crystal & symmetry & measured & theory & static ε$_{r}$ \\
\hline
LaPO4 & P21/c & static permittivity = 10.4 (polycrystal, microwave resonance) & DFT (r2SCAN) & 12 \\